First-principles data

formula & symmetry & system & expt. & theory & remark & B_0 [GPa] \\
\hline
tetragonal BeMg4Te5 & I-4 & - & - & DFT-PBEsol & - & 40 \\
tetragonal BaCa4Sr4 & I4/mmm & - & - & DFT-PBEsol & - & 14 \\
rhombohedral LaSe2Tl & R-3m & - & - & optB88-vdW & - & 39 \\
tetragonal CaCdGa3 & I-4m2 & - & - & DFT-HSE06 & - & 54 \\
tetragonal CuGa4Ir3La2 & P-4m2 & - & - & DFT-PBEsol & - & 132 \\
trigonal Al6CoCu2Ru & P3m1 & - & - & DFT-PBEsol & - & 134 \\
tetragonal AsCdOY & P4/nmm & in the YZnAsO lattice & - & DFT-PBEsol & - & 116 \\
monoclinic S4SeTi & P2/m & in the ZrSeS4 lattice & - & r²SCAN+D3(BJ) & - & 23 \\
ScCuS2 & R-3m & - & - & DFT-HSE06 & - & 68 \\
GaAl4SbAs4 & Imm2 & - & - & PET-OMAD-S (machine-learned potential) & - & 63 \\
TiMo2Si3C6 & P3m1 & - & - & PET-OMat-S (machine-learned potential) & - & 191 \\
L12 Pt3Ge & Pm-3m & - & - & SevenNet-l3i5 (machine-learned potential) & - & 214 \\
tetragonal CuGdMg2 & I4/mmm & - & - & DFT-HSE06 & - & 46 \\
MnHfSb2 & P-3m1 & - & - & DFT-PBEsol & - & 74 \\
orthorhombic ordered Co2TaSi1.5Ge0.5 & Amm2 & - & - & PET-OMat-S (machine-learned potential) & - & 198 \\
orthorhombic As5B2In3 & Imm2 & - & - & PET-OMAD-S (machine-learned potential) & - & 74 \\
tetragonal manganese sulfide (MnS) & P42/mnm & - & MnS (Fm-3m): bulk modulus 72 GPa & PET-OMat-S (machine-learned potential) & not the ground state & 50 \\
tetragonal barium molybdate (BaMoO4) & I41/amd & - & BaMoO4 (scheelite, I41/a): bulk modulus 56 GPa (high-pressure synchrotron powder X-ray diffraction) & DFT-r2SCAN & - & 57 \\
cubic FeIn4 & Im-3m & - & - & DFT-PBEsol & - & 70 \\
Ga3Al3P2Sb4 & Cm & - & - & PET-OMAD-S (machine-learned potential) & - & 57 \\
trigonal F6NiPt & P312 & - & - & PET-OMat-S (machine-learned potential) & - & 68 \\
tetragonal AgAl4CuNi6 & I4/mmm & - & - & DFT-r2SCAN & - & 171 \\
monoclinic Cd2MgS3 & Cc & - & - & DFT-r2SCAN & - & 61 \\
tetragonal HgIn2Sc & P4/mmm & - & - & MACE-MPA-0 (machine-learned potential) & - & 59 \\
Sc2InTe & P63/mmc & - & - & DFT-r2SCAN & - & 62 \\
orthorhombic Cd3MnS3Se & Amm2 & - & - & MACE-MPA-0+D3(BJ) (machine-learned potential) & - & 53 \\
orthorhombic Pd7PtZr & Imm2 & - & - & PET-OMat-S (machine-learned potential) & - & 170 \\
orthorhombic BaKLaS3 & Cmcm & in the BaLaAgS3 lattice & - & DFT-PBEsol & - & 53 \\
hexagonal AlCr3N2 & P63/mmc & in the Ti3AlN2 lattice & - & DFT-r2SCAN & - & 82 \\
tetragonal AgMnSi & P4/nmm & - & - & DFT-r2SCAN & - & 105 \\
monoclinic Lu3O3Sb & C2/m & - & - & SevenNet-l3i5 (machine-learned potential) & - & 87 \\
monoclinic Au2FeNi8 & C2/m & - & - & MACE-MPA-0 (machine-learned potential) & - & 179 \\